formula & symmetry & theory & result & measured \\
\hline
tetragonal Ag$_{3}$F$_{4}$ & I4/mmm & r2SCAN & σ$_{abs}$/V for a small spherical nanoparticle in water at λ = 400–700 nm 2.0 μm²/μm³; σ$_{abs}$/V for a small spherical nanoparticle in water at λ = 700–1350 nm 34 μm²/μm³ & - \\
tetragonal KTl$_{2}$VSe$_{4}$ & I$\bar{4}$2m & r2SCAN+rVV10 & rigidity modulus 7.5 GPa; modulus of elasticity in tension 20.4 GPa; ν 0.36; mass density 5.81 g/cm^3; bulk modulus −V(∂P/∂V) 24.3 GPa; Ranganathan–Ostoja-Starzewski anisotropy index 4.8 & - \\
Ca3MgSc3Te8 & R-3m & r2SCAN+rVV10 & formation energy from the elements -1.5 eV/atom & - \\
cubic HfRuIrZn & F$\bar{4}$3m & r2SCAN & zinc 3d occupation number per atom 9.9; mean energy of the filled zinc 3d states measured from the Fermi level -6.73 eV & - \\
CaYAu2 & Amm2 & r2SCAN & bare plasma frequency ω$_{pl}$ 3.97 eV; rms band velocity at the Fermi level 5.46 ×10⁵ m/s; bulk resistivity × electron mean free path 18.4 ×10⁻¹⁶ Ω m²; minimum plasma frequency 3.27 eV; highest plasma frequency ω$_{p}$ in any direction 4.55 eV; resistivity × MFP along the best axis 15.1 ×10⁻¹⁶ Ω m² & - \\
C16H14N4O3S & P-1 & r2SCAN+rVV10 & electron density-of-states effective mass 6.1 m₀; effective conduction band density of states (300 K) 3.8e+20 cm^-3; energy separation between the two lowest conduction bands 0.20 eV; hole effective mass m$_{h}$* 18 m₀; hole density-of-states effective mass 8.9 m₀; valence-band effective DOS at 300 K 6.6e+20 cm^-3 & - \\
TaGeSi & P4/nmm & r2SCAN & incompressibility 170 GPa & - \\
monoclinic Ba$_{3}$Al$_{10}$GeO$_{20}$ & C2/m & r2SCAN shifted to the HSE06 gap & long-wavelength refractive index 1.70; clamped-ion dielectric permittivity ε(∞) 2.89; optical constant n at 589 nm 1.72; optical anisotropy Δn in the long-wavelength limit 0.020; optical anisotropy Δn (589 nm) 0.021; Abbe number (ν$_{d}$) 65 & - \\
rhombohedral NaTl$_{2}$Al$_{3}$F$_{12}$ & R$\bar{3}$m & r2SCAN & bulk modulus −V(∂P/∂V) 43.2 GPa & - \\
cubic Na$_{2}$TcO$_{4}$ & Fd$\bar{3}$m & r2SCAN & magnetic moment per atom 0.1 μ_B/atom & - \\
monoclinic BaCaLa$_{2}$Se$_{4}$ & P2/m & r2SCAN+rVV10 & mean energy of the filled selenium 4p states measured from the Fermi level -4.14 eV & - \\
tetragonal La$_{2}$Pd$_{5}$Cu$_{2}$In & P4/mbm & r2SCAN & unscreened free-electron (Drude) plasma energy 2.90 eV; unscreened plasma energy (minimum over polarisation directions) 2.68 eV; lowest plasmon frequency 9.31 eV; localized surface plasmon resonance quality factor −ε$_{1}$/ε$_{2}$ at 633 nm 0.03; solar-weighted absorptance of an optically thick sample 44 %; daylight transmittance of a 10 nm film 23 % & - \\
C18H13BrN2O2 & Pc & r2SCAN+rVV10 & mean Bader atomic volume of carbon 10.1 Å³; mean Bader atomic volume of hydrogen 6.0 Å³; mean Bader atomic volume of oxygen 16.9 Å³; mean Bader atomic volume of nitrogen 12.5 Å³; mean Bader atomic volume of bromine 36.7 Å³ & - \\
tetragonal La$_{2}$TiPd$_{9}$ & P4/mmm & r2SCAN & mean Bader atomic volume of lanthanum 17.9 Å³; mean Bader atomic volume of titanium 9.9 Å³; mean Bader atomic volume of palladium 17.9 Å³ & - \\
rhombohedral Cs$_{2}$Sr(SeO$_{3}$)$_{2}$ & R$\bar{3}$m & r2SCAN & Pugh's ratio B/G 2.20; speed of longitudinal sound waves 3.54 km s⁻¹; sound velocity v$_{T}$ (shear mode) 1.88 km s⁻¹; mean sound speed 2.10 km s⁻¹; Debye temperature T$_{D}$ 229 K; minimum lattice contribution to the thermal conductivity 0.54 W/mK & - \\
C15 NpOs$_{2}$ & - & r2SCAN & site-resolved magnetic moment (Np) 3.43 Bohr magnetons; site-resolved magnetic moment (Os) -0.33 Bohr magnetons & ordered moment = 0.4 μB (polycrystal, for Np, Mössbauer hyperfine field) \\
ZrAt2Br & Cmcm & HSE06 & computed bandgap energy 0.0 eV & - \\
orthorhombic YScPt$_{2}$ & Amm2 & r2SCAN & bare plasma frequency ω$_{pl}$ 4.56 eV; rms band velocity at the Fermi level 4.87 ×10⁵ m/s; bulk resistivity × electron mean free path 12.3 ×10⁻¹⁶ Ω m²; minimum plasma frequency 3.51 eV; highest plasma frequency ω$_{p}$ in any direction 5.24 eV; resistivity × MFP along the best axis 10.2 ×10⁻¹⁶ Ω m² & - \\
orthorhombic Sc$_{4}$HfAs$_{5}$ & Immm & r2SCAN & scandium 3d occupation number per atom 1.8; mean energy of the filled scandium 3d states measured from the Fermi level -2.93 eV; hafnium 5d occupation number per atom 2.9; arsenic 4s occupation number per atom 1.6; mean energy of the filled arsenic 4s states measured from the Fermi level -11.33 eV; arsenic 4p occupation number per atom 4.0 & - \\
trigonal Nb$_{3}$C$_{2}$ & P$\bar{3}$m1 & r2SCAN & real part of the dielectric function at 633 nm 0.59; imaginary part of the dielectric function at 633 nm 27 & - \\
MgV6O5F19 & P1 & r2SCAN+U+rVV10 & C$_{11}$ 83.3 GPa; C$_{12}$ 20.8 GPa; C$_{13}$ 26.7 GPa; C$_{22}$ 91.7 GPa; C$_{23}$ 28.4 GPa; C$_{33}$ 33.9 GPa & - \\
orthorhombic Hf$_{3}$AuC & Cmcm & r2SCAN & average net Bader charge per Hf atom 1.53 e; average net Bader charge per Au atom -2.24 e; average net Bader charge per C atom -2.34 e & - \\
Au3In2Sn & Immm & r2SCAN & L* value 94; CIELAB red-green coordinate a* -1; b* value -1; C* value in CIELAB color space 1 & - \\
orthorhombic YRuGe & Pnma & r2SCAN & C$_{44}$ 60.2 GPa; C$_{55}$ 44.4 GPa; C$_{66}$ 68.8 GPa & - \\